HSE06@PBE run on cubic Cd3ZnS4 [P-43m, No. 215], -1% biaxial strain in the (001) plane finished: calculated E_g^dir = 2.312 eV
GFN1-xTB (tight binding) run on 3C-SiC [F-43m, No. 216], +1.5% biaxial strain in the (111) plane finished: calculated E_g^dir = 3.726 eV [measured: unstrained SiC (cubic, F-43m): smallest direct gap 6.0 eV (300 K)]
optB86b-vdW run on cubic perovskite LaAlO3 finished: calculated E_g^dir = 3.684 eV [measured: LaAlO3 (perovskite, R-3c): band gap 5.6 eV]
PBE+D3(BJ) run on orthorhombic HfSe2 [Pca21, No. 29] finished: calculated E_g^dir = 1.108 eV [measured: HfSe2 (1T, P-3m1): smallest direct gap 2.02 eV (reflectivity)]
DFT-PBEsol run on NaAgO [I4/mmm] finished: calculated E_g^dir = 1.432 eV
GLLB-SC run on rhombohedral GaAl3O6 [R-3, No. 148], +2% biaxial strain in the (0001) plane finished: calculated E_g^dir = 6.791 eV [measured: GaAl3O6 (alloy, R-3c): band gap 7.88 eV (film, XPS energy-loss onset)]
PBEsol+D3 run on trigonal BeZn3S4 [P3m1, No. 156], +1% biaxial strain in the (11-20) plane finished: calculated E_g^dir = 2.352 eV
HSE06@PBE run on orthorhombic Ga2AlAs2Sb [Imm2, No. 44], -2.25% uniaxial strain along [100], other dimensions held finished: calculated E_g^dir = 1.086 eV
DFT-PBE run on Cd4Sn2SiGeO12 [R-3] finished: calculated E_g^dir = 0.893 eV
hybrid DFT (HSE06) run on chalcopyrite CdGeAs2 [I-42d] finished: calculated E_g^dir = 0.257 eV [measured: band gap 0.57 eV]
hybrid DFT (HSE06) run on monoclinic HfSi5Ge6 [Cm, No. 8] finished: calculated E_g^dir = 0.651 eV
SCAN run on cubic K2Te [Fm-3m, No. 225], +1.8% shear strain between [001] and [110] finished: calculated E_g^dir = 2.594 eV
DFT-PBE run on wurtzite CdSe [P63mc, No. 186], +0.75% biaxial strain in the (0001) plane finished: calculated E_g^dir = 0.536 eV [measured: unstrained CdSe (P63mc): band gap 1.8 eV (295 K)]
hybrid DFT (HSE06) run on monoclinic ThTi2O6 [C2/c, No. 15], +1% uniaxial strain along [010], other dimensions held finished: calculated E_g^dir = 5.056 eV
PW91 run on tetragonal GaAlAs2 [P-4m2, No. 115], on the lattice of GaAlP2 finished: calculated E_g^dir = 1.392 eV
hybrid DFT (HSE06) run on trigonal Se [P3121, No. 152], +1.5% biaxial strain in the (0001) plane, other dimensions held finished: calculated E_g^dir = 1.271 eV [measured: unstrained Se (P3221): smallest direct gap 1.95 eV (at an unstated temperature)]